DFT results

tetragonal Sc-Hf-Ga compound Sc₂HfGa [P4/mmm]
functional: r²SCAN
cell parameter a: 3.231 Å
unit-cell parameter c: 8.038 Å
crystallographic density Dx: 6.692 g/cm³
nearest-neighbor distance averaged over all atoms: 2.981 Å
minimum atomic pair distance r_min: 2.917 Å

orthorhombic ZnInNO [Pca2₁], neutral missing indium atom (VIn), 32-atom cell, chemical potentials of the pure elements
functional: r²SCAN
E_form: 5.96 eV

Cd4Se3Te [Amm2], neutral Se vacancy (site 2 of 2), 32-atom cell
functional: DD-r²SCANH
calculated largest Eg near the Fermi energy: 1.966 eV
calculated HOMO-LUMO energy gap ΔEHL: 1.966 eV

rhombohedral Ta₂Nb₂C₃ (tantalum niobium carbide) [R3̄m]
functional: r²SCAN
cell parameter a: 3.132 Å
unit-cell parameter c: 30.66 Å
crystallographic density Dx: 11.16 g/cm³
nearest-neighbor distance averaged over all atoms: 2.193 Å
minimum atomic pair distance r_min: 2.162 Å

monoclinic ordered ZrS₁.₅Se₀.₅ [C2/m], 2D slab, 2 monolayers
functional: r²SCAN+rVV10
cleavage energy: 0.28 J m⁻²

triclinic AgC₄NH₃I [P1̄], carbon-site aluminum (AlC) (site 3 of 4), 1 in every 16 substituted
functional: DFT-LDA
calculated largest Eg near the Fermi energy: 1.306 eV
calculated HOMO-LUMO energy gap ΔEHL: 0.018 eV
expt.: undoped AgC4NH3I (P-1): optical gap = 2.92 eV (powder, diffuse reflectance)

orthorhombic La-Zn-Al compound LaZnAl [Imm2], neutral missing lanthanum atom (VLa) (site 1 of 2), 24-atom supercell
functional: GGA-PBEsol
remark: doubtful: the average over energy may be far from the value at the Fermi level itself, and can even change the other way
electronic density of states near the Fermi level (within about 0.4 eV): 0.586 states/eV per atom

monoclinic SnGe₃S₂Se₂ [Cm], neutral germanium-on-tin antisite defect (GeSn) (3-fold site), 32-atom supercell
functional: r²SCAN+rVV10
mean radial displacement of the defect's first coordination shell (positive outward): -0.083 Å
largest displacement of a host atom: 0.102 Å